Formula; Symmetry; Case; Theory; Remark; Result; experimental value
tetragonal Au2 Hf1 N2 Zr5; I4/mmm; -; r2SCAN; doubtful: the cell and its end members may not have kept one structure; energy of mixing from Hf3AuN and Zr3AuN in the Pm-3m structure -1.673 meV/atom; -
tetragonal Au1 Pd2 Sc5; I4/mcm; neutral Sc vacancy (V_Sc) (12-fold site), pure-element reservoirs, 32-atom supercell; PET-OMat-S (machine-learned potential); -; defect formation energy 1.8 eV; -
monoclinic C8 Hf7 Ti1; C2/m; substitutional Sc on the Hf site (Sc_Hf) (site 4 of 4), on 1 of 14 sublattice sites; PBEsol; -; density of states within about 0.4 eV of the Fermi level 0.168 states/eV per atom; -
Sc3CuZn3Si2; P-62m; -; BEEF-vdW; doubtful: it includes the strain energy of another functional's geometry; energy of formation -0.5 eV per atom; -
orthorhombic Bi1 Cl1 Mn1 S2; Pnma; (0 1 0)-oriented surface, slab thickness = 3.8 Å; PBEsol; not the ground state; net moment 1.0 μB per atom; -
tetragonal Au1 Ni1 Ta1 Ti1; P4mm; substitutional Cu on the Ni site (Cu_Ni), on 1 of 8 sublattice sites; SOGGA11; -; density of states within about 0.4 eV of the Fermi level 0.542 states/eV per atom; -
orthorhombic Ge6 Si1 Sn1; Amm2; neutral Ge vacancy (V_Ge) (site 3 of 4), pure-element reservoirs, 32-atom supercell; PBEsol; doubtful; defect formation energy 2.5 eV; -
monoclinic P5 Sb1; P21/m; -; SevenNet-l3i5 (machine-learned potential); -; bulk modulus 41 GPa; -
rhombohedral Cr1 Si1 Te3; R-3; nanosheet, 1-layer slab; rev-vdW-DF2; -; electron affinity 4.7 eV; -
rhombohedral Fe2 Ru2 V3; R-3m; -; r2SCAN; doubtful; "lattice constant a 4.161 Å; lattice constant c 18.16 Å; density 8.541 g/cm³; mean distance to the nearest neighbour 2.536 Å; shortest distance between two atoms 2.519 Å"; -
CdI2-type HfTe2; -; substitutional Sb on the Hf site (Sb_Hf), on 1 of 9 sublattice sites; r²SCAN+rVV10; doubtful; substitution energy 3.0 eV; -
ScGeBiTe4; R3m; -; rev-vdW-DF2; -; volume 31 Å³ per atom; -
ferroelectric LiTaO3; -; substitutional Sb on the Ta site (Sb_Ta), on 1 of 14 sublattice sites; r²SCAN+D3(BJ)-ATM; -; substitution energy 5.5 eV; -
Mn2Bi3; R-3c; -; MACE-MPA-0 (machine-learned potential); -; lowest optical phonon at the zone centre (negative if imaginary) 35.32 cm⁻¹; -
rhombohedral Bi3 Se4; R-3m; nanosheet, 1-layer slab; rev-vdW-DF2; -; density of states within about 0.2 eV of the Fermi level 0.335 states/eV per atom; -
HgZn2CdS4; Pm; -; r2SCAN; -; computed band gap 1.2 eV; -
orthorhombic Ca1 O2; Pna21; (0 1 0)-oriented surface, slab thickness = 3.6 Å; HSE06; -; surface energy 0.9 J/m²; -
Ni3PtS4; Fmmm; -; LDA; doubtful: it includes the strain energy of another functional's geometry; energy of formation -0.4 eV per atom; -
cubic Ga6 La2 Ni1; Fm-3m; (1 1 0)-oriented surface, slab thickness = 6.2 Å; r2SCAN; -; density of states within about 0.2 eV of the Fermi level 0.619 states/eV per atom; -
beta-BiTaO4; -; substitutional Fe on the Ta site (Fe_Ta) (site 1 of 2), on 1 of 4 sublattice sites; DD-r²SCANH; -; "computed widest gap near the Fermi level 1.929 eV; computed gap between filled and empty levels 1.929 eV; net spin moment of the cell 3 μB; largest spin moment on one atom 2.656 μB"; undoped BiTaO4 (P-1): band gap = 3.06 eV (powder, UV-vis diffuse reflectance)
CuPt-ordered In2PAs; R3m; Mg substituting for In (next to 3 As and 1 P), 1 in 14; PBEsol; -; substitution energy 0.1 eV; -
monoclinic S1 Se4 Te1 Y4; Cm; -; r2SCAN; -; energy of mixing from Y2SSe2 and Y2TeSe2 in the C2/m structure -1.069 meV/atom; -
cubic Ag1 Bi1 Sn1; F-43m; -; SCAN; -; density of states within about 0.4 eV of the Fermi level 0.362 states/eV per atom; -
cubic Pt7 Sn1; Fm-3m; substitutional Ni on the Pt site (Ni_Pt) (next to 12 Pt), on 1 of 28 sublattice sites; HSE12; -; "density of states within about 0.4 eV of the Fermi level 0.465 states/eV per atom; spin polarisation near the Fermi level -30.11 %; largest spin moment on one atom 1.533 μB"; -
orthorhombic Ga2 La1 Pd1 Si1; Imm2; (1 0 0)-oriented surface, slab thickness = 8.4 Å; PBEsol; -; work function 4.0 eV; -
trigonal Ta3 Ti1 V8; P3m1; -; vdW-DF3-opt2; -; density of states within about 0.4 eV of the Fermi level 1.216 states/eV per atom; -
orthorhombic As1 Ga7 Sb6; Imm2; substitutional Ge on the Ga site (Ge_Ga) (site 3 of 4), on 1 of 14 sublattice sites; HSE06; -; "computed widest gap near the Fermi level 0.314 eV; computed gap between filled and empty levels 0.000 eV"; -
tetragonal Ag1 Na2 O4 P1; I-42m; -; r2SCAN; -; volume 14 Å³ per atom; -
L21 TaCo2Al; -; (1 1 0)-oriented surface, slab thickness = 4.2 Å; PBEsol+DMFT; -; "largest lasting moment of a d shell in the paramagnet 0.212 μB; largest instantaneous moment of a d shell 1.440 μB; mass enhancement of the quasiparticles 1.260"; -
orthorhombic Hf1 Sb1 Te1; Immm; (1 0 0)-oriented surface, slab thickness = 3.8 Å; r²SCAN+rVV10; doubtful: it includes the strain energy of another functional's geometry; surface energy 1.0 J/m²; -
Mg2InAl3O8; C2/m; neutral Al vacancy (6-fold site), 28-atom cell, from the pure elements; MS0; doubtful: it includes the strain energy of another functional's geometry; defect formation energy 11.5 eV; -
Ca2Ag3Ga4Al; P-4m2; -; r2SCAN; -; "lattice constant a 4.142 Å; lattice constant c 11.76 Å"; -